## KBSe2 (space group Cm), at 5 GPa
PBEsol results
lattice constant a: 10.44 Å
lattice constant b: 3.240 Å
lattice constant c: 5.623 Å
density: 4.116 g/cm³
mean distance to the nearest neighbour: 2.169 Å

## Rb5Cl3Br2 (space group Immm), +0.5% biaxial strain in the (001) plane
HSE06@PBE results
theoretical band gap: 5.7 eV

## orthorhombic MnFe2Ni5 (space group C222), (001) in-plane biaxial strain of +3%
MEAM (force field) results
volume: 12 Å³/atom

## Sn2SSe3, two-dimensional crystal
PBEsol results
remark: doubtful
electron affinity: 5.2 eV

## defect chalcopyrite CdAl2S4 (space group I-4)
PBEsol results
theoretical smallest direct gap: 2.881 eV
experiment: band gap = 3.94 eV (single crystal, 85 K, transmittance and reflectance)

## hexagonal AgGaSSe (space group P-6m2)
PBE+D3(BJ) results
density: 5.073 g/cm³
mean distance to the nearest neighbour: 2.413 Å
lattice constant a: 3.897 Å
lattice constant c: 14.37 Å
mean distance from the Ag site to its 4 nearest neighbours: 2.474 Å

## ZB InP
PBEsol results
volume: 25 Å³/atom
experiment: volume = 25.41 Å³/atom (diffraction)

## trigonal PbZnSSe (space group P3m1)
LDA results
remark: without LO-TO splitting
highest zone-center phonon: 287 cm-1

## zinc-blende SiGe
GFN1-xTB (tight binding) results
bulk modulus: 76 GPa

## tetragonal Hf2N (space group P4_2/mnm)
PBEsol results
lattice constant a: 5.289 Å
lattice constant c: 3.221 Å
density: 13.68 g/cm³
mean distance to the nearest neighbour: 2.210 Å
shortest distance from N to its first shell of neighbours: 2.210 Å
longest distance from N to its first shell of neighbours: 2.221 Å

## Sr2TiSnO6 (space group P4/mmm)
PBEsol+U results
theoretical band gap: 2.2 eV

## perovskite SrBiO3
PBEsol results
theoretical band gap: 0.4 eV